Simulation summary

Hg3AsS4Cl [P63mc], on the r2SCAN structure by G0W0 and the Bethe-Salpeter equation, for the lowest exciton, which may be dark or indirect (remark: estimated for the indirect exciton, with the direct one at 2.80 eV) → theoretical optical gap 2.36 eV [observed: band gap 2.41 eV (optical absorption)]
Tl2Hg3Te4 [C2/c], on the r2SCAN+rVV10 structure by r2SCAN+rVV10 with independent particles and HSE06's gap, where absorption reaches 1 per μm → theoretical optical gap 1.61 eV [observed: optical gap 0.9 eV (at an unstated temperature)]
Li2EuGeS4 [I-42m], on the r2SCAN structure by r2SCAN with independent particles and HSE06's gap, where absorption reaches 1 per μm (remark: by direct transitions alone, 0.10 eV above the indirect gap) → theoretical optical gap 2.23 eV [observed: band gap 2.54 eV (tetragonal)]
orthorhombic lithium thiogallate, structure from r2SCAN relaxation by G0W0 and the Bethe-Salpeter equation, for the lowest exciton, which may be dark or indirect → theoretical optical gap 4.64 eV [observed: band gap 4.15 eV]
ZnTmCsTe3 [Cmcm, no. 63], geometry optimized at the r²SCAN+rVV10 level by G0W0 and the Wannier-Mott model, for the lowest exciton, which may be dark or indirect (remark: with the binding by the Wannier–Mott model; 4f levels left out) → theoretical optical gap 2.66 eV
M'-YTaO4 [P2/c], on the r2SCAN structure by G0W0 and the Bethe-Salpeter equation, for the lowest exciton, which may be dark or indirect (remark: estimated for the indirect exciton, with the direct one at 5.45 eV) → theoretical optical gap 5.01 eV [observed: band gap 5.1 eV (powder, absorption edge and luminescence excitation)]
BGSe [Pc, no. 7], geometry optimized at the r²SCAN+rVV10 level by G0W0 and the Wannier-Mott model, for the lowest exciton, which may be dark or indirect (remark: with the binding by the Wannier–Mott model) → theoretical optical gap 3.03 eV [observed: band gap 2.73 eV]
ZrSeS [P3m1, no. 156], geometry optimized at the r²SCAN+rVV10 level by G0W0 and the Wannier-Mott model, for the lowest exciton, which may be dark or indirect (remark: estimated for the indirect exciton, with the direct one at 2.21 eV, and with the binding by the Wannier–Mott model) → theoretical optical gap 1.52 eV [observed: ZrSeS (P-3m1): band gap 1.46 eV (single crystal, n-type, approximate)]